## trigonal SrPbTeO6 (space group P312)
DFT (r2SCAN) results
bulk modulus: 91 GPa

## tetragonal NbAu (space group P4/mmm)
DFT (r2SCAN) results
remark: doubtful: two programs disagree under PBEsol
average DOS within approximately ±0.2 eV of the Fermi level: 0.747 states/eV per atom
average band velocity magnitude at EF: 5.718 10⁵ m/s

## monoclinic C3H6O (space group P2_1/c), 1.5 GPa
rVV10 results
volume: 7.4 A^3/atom
expt.: C3H6O (P21/c) at ambient pressure: volume = 8.06 Å³/atom (293 K, diffraction)

## CuCl2, sheet, +1.2% uniaxial strain in its plane, at right angles to a shortest lattice vector
DFT (r2SCAN) results
maximum local spin moment: 0.550 μ_B
strain energy Es: -0.036 meV atom⁻¹
uniaxial stress (tension positive): 0.131 N/m

## tetragonal CsMg4Bi3 (space group P4/mmm)
DFT-PBEsol results
hole effective mass mh* harmonically averaged over directions: 0.169 m_e

## tetragonal CBrN (space group I4mm)
r2SCAN+D4 results
remark: doubtful
hole effective mass mh* harmonically averaged over directions: 1.581 m_e

## cubic CsNa2Bi (space group Fm-3m)
DFT (LDA) results
lowest optical-branch frequency at the BZ center (negative for an imaginary mode): 56.18 cm⁻¹

## cubic Cr4AgHgSe8 (space group F-43m), moments aligned in the same direction
HISS results
maximum local spin moment: 3.012 μ_B

## monoclinic Mg2Hf2SnO8 (space group C2/m)
DFT (r2SCAN) results
calculated energy gap: 4.36 eV

## tetragonal Cs2TiClBr5 (space group I4mm)
DFT-PBEsol results
remark: doubtful
effective mass of electrons: 1.81 m_e

## Ga4PBi3 (space group P-43m)
hybrid DFT (HSE06) results
calculated energy gap: 0.00 eV

## YFeI (space group P-3m1)
r2SCAN+D3(BJ) results
mass density: 5.720 g/cc
avg. NN distance rNN: 2.790 angstrom
cell parameter a: 3.942 angstrom
lattice parameter c: 11.72 angstrom
⟨dNN⟩ (Fe site, 3-fold coordination): 2.278 angstrom